Computed values

Formula & Space group & Case & Functional & Remark & Result & measured \\
\hline
Zn2GaO2N & Cmc21, #36 & - & an independent-particle absorption spectrum (r2SCAN, shifted to HSE06's gap) & - & calculated height of the onset of absorption above the band gap 0.05 eV; birefringence at 589 nm 0.037; refractive index at 589 nm 2.14 & - \\
Cu2SiTe3 & Cc, #9 & gap: own, wavelength: 589, thickness: 500 & r2SCAN meta-GGA & - & calculated height of the onset of absorption above the band gap 0.14 eV; calculated Kane energy of the transition across the least direct gap 2.50 eV; refractive index at 589 nm 3.29; birefringence at 589 nm 0.696 & - \\
In2Ga3As3S3 & Pmm2, #25 & gap: own, wavelength: 589, thickness: 500 & r2SCAN+rVV10 & - & calculated height of the onset of absorption above the band gap 0.31 eV; calculated Kane energy of the transition across the least direct gap 2.49 eV; refractive index at 589 nm 3.30; birefringence at 589 nm 0.118 & - \\
Cu2ZnSiTeSe3 & Cm & - & an independent-particle absorption spectrum (r2SCAN+rVV10, shifted to HSE06's gap) & - & calculated height of the onset of absorption above the band gap 0.14 eV; birefringence at 589 nm 0.241; refractive index at 589 nm 3.24 & - \\
BaZnOS & Cmcm & gap: HSE06, wavelength: 589, thickness: 500 & an independent-particle absorption spectrum (r2SCAN, shifted to HSE06's gap) & - & calculated height of the onset of absorption above the band gap 0.63 eV; refractive index at 589 nm 2.21; birefringence at 589 nm 0.176 & - \\
NdSb3Te6 & P21/m, #11 & - & an independent-particle absorption spectrum (r2SCAN, shifted to HSE06's gap) & 4f levels left out & calculated height of the onset of absorption above the band gap 0.24 eV; birefringence at 589 nm 0.437; refractive index at 589 nm 4.98 & - \\
Sr5Sn2P6 & Pbam & - & an independent-particle absorption spectrum (r2SCAN, shifted to r2SCAN+rVV10's gap) & - & calculated height of the onset of absorption above the band gap 0.33 eV & - \\
magnesium ditantalate (MgTa2O6) & Pbcn, #60 & gap: HSE06, wavelength: 800, thickness: 500 & an independent-particle absorption spectrum (r2SCAN, shifted to HSE06's gap) & - & calculated height of the onset of absorption above the band gap 0.16 eV; refractive index at 800 nm 2.05; birefringence at 800 nm 0.070 & MgTa2O6 (P42/mnm): refractive index = 2.18 (along c, direct focusing in a polarizing microscope) \\